Simulation summary

theophrastite (H2NiO2) | LDA+U | largest on-site spin moment: 1.769 Bohr magnetons [experimental value: ordered moment = 2 μB (beta, brucite type, powder, for Ni, neutron diffraction)]
Co2Mg11 (space group I-43m, no. 217) | AM05 (remark: doubtful: it includes the strain energy of another functional's geometry) | heat of formation: 0.09 eV/atom
Mn3PtNi8 (space group C2/m, no. 12) | DFT-PBE | magnetic moment per atom: 1.17 μB per atom
GaAlO3 (space group Cm, no. 8), biaxially strained by +1.6% in the (001) plane, cell otherwise fixed | PET-MAD-S 1.6 (machine-learned potential) | strain energy: 6.880 meV/atom | mean in-plane stress (negative in compression): 6.675 GPa
AlB2-type YB2 (space group P6/mmm), +1.5% uniaxial strain along [1-100] | rSCAN | atomic volume: 12.2 Å³/atom [experimental value: unstrained YB2 (P6/mmm): volume = 11.98 Å³/atom (diffraction)]
In2TeSe, sheet | PET-OMat-S (machine-learned potential) (remark: without LO-TO splitting) | highest-frequency Γ mode without LO–TO splitting: 202 1/cm
ferroelectric sodium nitrite, +2% axial strain along [010] at fixed cross-section | DFT-PBE | lowest optical-branch frequency at the BZ center (negative for an imaginary mode): 118.8 1/cm | average ε_∞: 2.186 | static refractive index n(0) averaged over directions: 1.478 [experimental value: unstrained NaNO2 (orthorhombic, Imm2): refractive index = 1.34 (single crystal, least principal value)]
orthorhombic nickel monogermanide (space group Pnma, no. 62), applied [001]–[100] shear of +1.5% | DFT (LDA) | density of states within about 0.2 eV of the Fermi energy: 0.304 states/eV per atom
ordered ZnS0.5Se0.5 (space group P3m1, no. 156), (0001)-plane biaxial strain: +1.6% | DFT-HSE06 | theoretical bandgap energy: 2.63 eV
tin(IV) oxide (space group P6_222, no. 180), in the TiO2 lattice | DFT-PBE | mean nearest-neighbour (NN) spacing: 1.919 angstrom | Sn-site bond length averaged over the 4 nearest neighbours: 1.919 angstrom
L10 PdZn | DFT-PBE | bulk modulus K: 141 GPa
NbMo2CrN4 (space group P2/m, no. 10), (100)-plane biaxial strain: -1.5% | AM05 | density of states within about 0.2 eV of the Fermi energy: 0.545 states/eV per atom | largest on-site spin moment: 0.000 Bohr magnetons